At the MEAM (force field) level, Co3Pd (P-3m1) (+1.5% uniaxial strain along [0001]) shows a volume of 12 A^3/atom.

According to DFT (r2SCAN), ordered AlP0.5Sb0.5 (R3m, No. 160) has a volume of 25 A^3/atom.

At the DFT-LDA level, MgPbSSe (R3m, No. 160) (-2.4% biaxial strain in the (11-20) plane) shows a volume of 22 A^3/atom.

Measurements on AsCrNi (P-62m) find a volume of 13.09 Å³/atom (diffraction). At the DFT (PBEsol) level, AsCrNi (P-62m, No. 189) shows a volume of 13 A^3/atom.

At the rVV10 level, CdO2Sn (P4mm, No. 99) shows a volume of 18 A^3/atom.

In the lab, WP2 (C2/m) shows a volume of 14.60 Å³/atom (diffraction). According to MACE-MPA-0 (machine-learned potential), WP2 (C2/m) has a volume of 15 A^3/atom.

According to DFT (PBE), N6Nb5V (P-6m2, No. 187) (+1% biaxial strain in the (11-20) plane) has a volume of 11 A^3/atom.

According to SevenNet-0 (machine-learned potential), O3Sc4Te3 (P2/m, No. 10) (remark: doubtful: it relaxed to a cell whose proportions differ from the given one's by over 8%) has a volume of 19 A^3/atom.